DFT results

hybrid DFT (HSE06) gives ZrSSe [P3m1] (on the lattice of SnSSe) a calculated band gap Eg of 1.30 eV. Measurements on unstrained ZrSSe (alloy, P-3m1) find a band gap of 1.32 eV (optical absorption).
SCAN gives hexagonal WReS₄ [No. 187] a calculated band gap Eg of 0.00 eV.
GW (G0W0 from PBE) predicts that OsAl2 [I4/mmm] has a calculated band gap Eg of 0.80 eV.
DFT (r2SCAN) gives tetragonal SnBiSbTe₄ [No. 119] a calculated band gap Eg of 0.00 eV.
hybrid DFT (HSE06) gives Sn4Se3S [Pm-3m] (remark: doubtful: the step to a band edge, which was taken from another method's bands, may not hold here) a calculated band gap Eg of 0.00 eV. Experimentally, Sn4Se3S (alloy, Pnma) has a band gap of 0.94 eV (300 K).
DFT (PBEsol) gives SrSiSb2 [P3m1] a calculated band gap Eg of 0.00 eV.
GW (G0W0 from PBE) gives CrSi2 [P6422] (+2.4% uniaxial strain along [0001]) a calculated band gap Eg of 0.56 eV. As measured, unstrained CrSi2 (P6222) has a band gap of 0.35 eV.
rSCAN gives monoclinic HfTi₃Si₄ [No. 6] a calculated band gap Eg of 0.00 eV.
DFT (PBE) gives fluorite-type CoSi₂ (under +6.75% shear between [110] and [001]) a calculated band gap Eg of 0.00 eV.
DFT-LDA gives rhombohedral PbCdS₂ [No. 166] (at the lattice parameters of PbZnS₂) a calculated band gap Eg of 0.35 eV.
DFT (r2SCAN) predicts that orthorhombic HfZrO₄ [No. 65] has a calculated band gap Eg of 4.14 eV.
HSE06@PBE predicts that Ba3GeTe4 [Pm-3m] (remark: doubtful: the k-mesh, or the interpolation on it, may be too coarse) has a calculated band gap Eg of 0.95 eV.